{"formula": "BaSrNi6", "sg": "R-3m", "case": "2 + 2 superlattice", "xc": "MS-PBEl", "magnetic moment [μB/atom]": 0.14}
{"formula": "DyCuOTe", "sg": "P4/nmm", "xc": "SevenNet-l3i5 (machine-learned potential)", "volume [Å³/atom]": 18.7}
{"formula": "Sc₂MnFeCoAl", "sg": "P2₁/m", "case": "SL with (m, n) = (1, 1)", "xc": "rMS-RPBEl", "density of states within about 0.4 eV of the Fermi level [states/eV per atom]": 0.865, "spin polarisation near the Fermi level [%]": -11.81, "largest spin moment on one atom [μB]": 1.827}
{"formula": "InBiTeSe", "sg": "R3̄m", "case": "SL with (m, n) = (2, 2)", "xc": "DFT-PBEsol", "shear modulus (Hill average) [GPa]": 22.79, "Young's modulus (Hill average) [GPa]": 57.69, "elastic constant C11 [GPa]": 74.99, "elastic constant C12 [GPa]": 22.98, "elastic constant C13 [GPa]": 31.83, "elastic constant C33 [GPa]": 49.70}
{"formula": "Cu₂PdAuSn₂", "sg": "P4/nmm", "case": "SL with (m, n) = (2, 2)", "xc": "DFT-HSE06", "remark": "doubtful: it includes the strain energy of another functional's geometry", "formation energy [eV/atom]": -0.22}
{"formula": "TaNbZn₄Tl₂", "sg": "P4/mmm", "case": "SL with (m, n) = (2, 2)", "xc": "DFT-r2SCAN", "refractive index at 193 nm": 1.448, "extinction coefficient at 193 nm": 3.169}
{"formula": "Ta₂WAl", "sg": "P4/mmm", "xc": "DFT-HSE06", "density of states within about 0.4 eV of the Fermi level [states/eV per atom]": 0.395}
{"formula": "ScZrP2", "sg": "R-3m", "xc": "PET-OMat-S (machine-learned potential)", "elastic constant C44 [GPa]": 90.85, "Poisson's ratio (Hill average)": 0.254, "longitudinal speed of sound in a polycrystal [km/s]": 6.789, "transverse speed of sound in a polycrystal [km/s]": 3.899, "elastic Debye temperature [K]": 486.9}
{"formula": "TaZn3", "sg": "P-6m2", "xc": "MACE-MPA-0 (machine-learned potential)", "formation energy [eV/atom]": 0.08}
{"formula": "full-Heusler FeCo₂Si", "xc": "DFT-PBEsol", "volume [Å³/atom]": 10.7}
{"formula": "EuLiTeH", "sg": "P4/nmm", "xc": "DFT-PBEsol", "elastic Debye temperature [K]": 259.5}
{"formula": "SrCaVO₃", "sg": "P2/m", "case": "SL with (m, n) = (1, 1)", "xc": "DFT-r2SCAN", "remark": "not the ground state", "magnetic moment [μB/atom]": 0.50}
{"formula": "CoNi₃Ge₂", "sg": "P4mm", "xc": "DFT-r2SCAN", "formation energy [eV/atom]": -0.16}
{"formula": "B4 magnesia", "xc": "rigid-ion Morse (force field)", "volume [Å³/atom]": 12.1, "measured": "MgO (Fm-3m): volume = 9.34 Å³/atom (296 K, diffraction)"}
{"formula": "SrAuSnPb", "sg": "C2/m", "case": "SL with (m, n) = (2, 2)", "xc": "PET-OMAD-S (machine-learned potential)", "formation energy [eV/atom]": -0.49}
{"formula": "Hf2OsAl3", "sg": "P63/mmc", "xc": "MS0", "formation energy [eV/atom]": -0.57}
{"formula": "L21 NbCo₂Ga", "xc": "r²SCAN+SOC", "density of states within about 0.4 eV of the Fermi level [states/eV per atom]": 0.248, "largest spin moment on one atom [μB]": 1.142, "largest orbital moment on one atom, in size [μB]": 0.031}
{"formula": "FeReAu₂Ga₄", "sg": "P2/m", "case": "SL with (m, n) = (2, 2)", "xc": "DFT-r2SCAN", "magnetic moment [μB/atom]": 0.30}
{"formula": "Ga₄AsPSb₂", "sg": "R3̄m", "case": "SL with (m, n) = (2, 2)", "xc": "MACE-MPA-0 (machine-learned potential)", "elastic constant C44 [GPa]": 37.07, "Poisson's ratio (Hill average)": 0.302, "longitudinal speed of sound in a polycrystal [km/s]": 3.722, "transverse speed of sound in a polycrystal [km/s]": 1.981, "elastic Debye temperature [K]": 239.4}
{"formula": "MnCoN₂", "sg": "P4̄m2", "case": "SL with (m, n) = (2, 2)", "xc": "DFT-r2SCAN", "volume [Å³/atom]": 9.4}
{"formula": "LaAuCuSn₂", "sg": "P4/nmm", "xc": "PET-OMat-S (machine-learned potential)", "elastic constant C11 [GPa]": 105.8, "elastic constant C12 [GPa]": 50.32, "elastic constant C13 [GPa]": 65.86, "elastic constant C33 [GPa]": 105.1, "elastic constant C44 [GPa]": -10.15, "highest zone-centre vibration of the computed cell [cm⁻¹]": 213.8}
{"formula": "Zr₂CuP₂", "sg": "P6₃/mmc", "xc": "PET-MAD-S 1.6 (machine-learned potential)", "formation energy [eV/atom]": -1.20}
{"formula": "Ir3PtCo2", "sg": "P3m1", "xc": "DFT-HSE06", "density of states within about 0.4 eV of the Fermi level [states/eV per atom]": 0.612}
{"formula": "SrCaMgH₆", "sg": "P3̄m1", "case": "SL with (m, n) = (2, 2)", "xc": "rSCAN", "electron effective mass [m_e]": 0.49}